Calculated properties

We ran PBEsol on Cu substituting for Li in wurtzite LiBr in P63mc (1 in 18) and found that its substitution energy is 2.7 eV. We ran r2SCAN+D3(BJ)-ATM on monoclinic HfSnS4 in P2/m, no. 10 and found that its volume is 23 Å³ per atom. We ran HSE06@PBE on Zn_Mg^0 in trigonal ordered Mg0.5Zn0.5O in P3m1, no. 156 (36-atom cell) and found that its calculated widest gap near the Fermi level is 3.499 eV and its calculated gap between filled and empty levels is 3.499 eV. In the lab, Mg0.5Zn0.5O (alloy) shows a band gap of 4.5 eV (film, metastable solid solution). When the (11-20) surface of trigonal Ga2NP in P3m1, no. 156 (7.0 Å film) is calculated with r2SCAN+D4, the calculated smallest direct gap is 1.422 eV. We ran LDA on the (11-20) surface of CoPd in R-3m (4.0 Å film) and found that its work function is 4.8 eV. We ran SevenNet-0 (machine-learned potential) on a neutral Pt-on-Sb antisite in pyrite-type PtSb2 in Pa-3 (24-atom cell, Sb-rich) and found that its formation energy is 2.6 eV. We ran PBE+D3 on As_Sb in trigonal AgSbI4 in P3m1, no. 156 (1 in 4) (remark: doubtful: the average over energy may be far from the value at the Fermi level itself, and can even change the other way) and found that its density of states within about 0.4 eV of the Fermi level is 0.479 states/eV per atom. We ran PBE on the (11-20) surface of rhombohedral GaBAs2 in R3m, no. 160 (3.7 Å film) and found that its mean distance to the nearest neighbour is 2.116 Å, its distance between the film's outermost nuclei is 2.729 Å and its shortest distance between two atoms is 1.990 Å. We ran LDA on MgTe in F-43m and found that its lattice constant a is 6.382 Å. In the lab, MgTe (F-43m) shows a = 6.42 Å (zincblende). We ran PET-OMAD-S (machine-learned potential) on orthorhombic TaW2Mo in Cmm2, no. 35 and found that its volume is 16 Å³ per atom. When P_B^0 (site 2 of 2) in trigonal Ga4B2P5Sb in P3m1, no. 156 (36-atom cell, from the pure elements) is calculated with r2SCAN+D3(BJ)-ATM, the formation energy is 0.2 eV. We ran HSE03 on the (1 0 0) surface of tetragonal ordered Ge0.75Si0.25 in P-4m2, no. 115 (13.9 Å film, hydrogen-capped) and found that its calculated band gap is 1.3 eV. When a (311) film of Rh (about 11 Å thick) is calculated with RPBE, the calculated band gap is 0.0 eV. When orthorhombic GdCo4Ni in Cmmm, no. 65 is calculated with MACE-MPA-0 (machine-learned potential), the volume is 14 Å³ per atom. When the (11-20) surface of rhombohedral HfNbW2C3 in R3m, no. 160 (4.7 Å film) is calculated with PBE, the surface energy is 2.8 J/m². We ran r2SCAN+D3(BJ) on a sheet of In5GaSe6 in Cm (2 layers) and found that its mean distance to the nearest neighbour is 2.594 Å, its height between the outermost atoms is 13.82 Å and its mean spacing of the layers is 8.404 Å. We ran optB88-vdW on triclinic Ta3MoSe8 in P1, no. 1 (remark: doubtful) and found that its density of states within about 0.4 eV of the Fermi level is 0.576 states/eV per atom. We ran PBEsol on a (001) film of Ru (about 9 Å thick, with Pt for the outermost Ru) and found that its calculated band gap is 0.0 eV. When a (001) film of RbBr (about 10 Å thick) is calculated with vdW-DF-C09, the electron affinity is 0.9 eV. We ran PBE on Ta2NbSi6 in C222 and found that its density of states within about 0.2 eV of the Fermi level is 0.365 states/eV per atom. When monoclinic ordered In0.75Al0.25P in Cm, no. 8 is calculated with PBE, the lattice constant a is 13.69 Å, the lattice constant b is 4.126 Å, the lattice constant c is 7.151 Å, the density is 4.137 g/cm³, the mean distance to the nearest neighbour is 2.476 Å and the β of the conventional cell is 99.97 °. We ran PET-OMat-S (machine-learned potential) on V_Al^0 (site 1 of 6) in trigonal Al6N5P in P3m1, no. 156 (36-atom cell, from the pure elements) (remark: doubtful: the cell isn't fully relaxed) and found that its formation energy is 6.5 eV. We ran r2SCAN+D3(BJ) on the (1 0 0) surface of D023 ZrAl3 (6.0 Å film) and found that its work function is 4.4 eV. When ZrAl3 (phase not stated) is measured, the work function is 3.31 eV (1400 K, approximate). We ran PBEsol on the (1 0 0) surface of orthorhombic VNbS4 in Cmmm, no. 65 (12.3 Å film) and found that its mean distance to the nearest neighbour is 2.322 Å, its distance between the film's outermost nuclei is 11.54 Å and its shortest distance between two atoms is 2.241 Å. We ran r²SCAN on wolframite InTaO4 in P2/c, no. 13 and found that its calculated band gap is 4.3 eV. When Ga_Se^0 (site 1 of 2) in hexagonal GaSe in P-6m2, no. 187 (32-atom cell, Ga-rich) is calculated with PBE+D3 (remark: doubtful: it includes the strain energy of another functional's geometry), the formation energy is 1.6 eV. We ran LDA on hexagonal MoB2 in P6_3/mmc, no. 194 (remark: doubtful: it includes the strain energy of another functional's geometry) and found that its formation energy is -0.4 eV per atom. Experimentally, MoB2 (phase not stated) has a formation enthalpy of -23 kcal/mol, or -0.332 eV/atom (298 K). We ran LDA on the (110) surface of AlSb in F-43m (17.4 Å film) and found that its ionization potential is 5.0 eV. In the lab, the (110) surface of AlSb (F-43m) shows an ionisation energy of 5.22 eV ((110) face). We ran PET-OMAD-S (machine-learned potential) on monoclinic ordered Zr0.5Ti0.5Si in P2_1/m, no. 11 and found that its shear modulus (Hill average) is 93.09 GPa and its Young's modulus (Hill average) is 228.5 GPa. We ran PBE on Hg_Ga in rhombohedral ordered Al1.5Ga0.5O3 in R3, no. 146 (1 in 4) and found that its substitution energy is 6.5 eV. We ran MS2 on a (110) film of BN (about 9 Å thick) and found that its electron affinity is 4.1 eV. When trigonal HgCd2S2Se in P3m1, no. 156 is calculated with PBEsol, the lattice constant a is 4.192 Å, the lattice constant c is 10.27 Å, the density is 6.043 g/cm³, the mean distance to the nearest neighbour is 2.545 Å and the shortest distance between two atoms is 2.514 Å.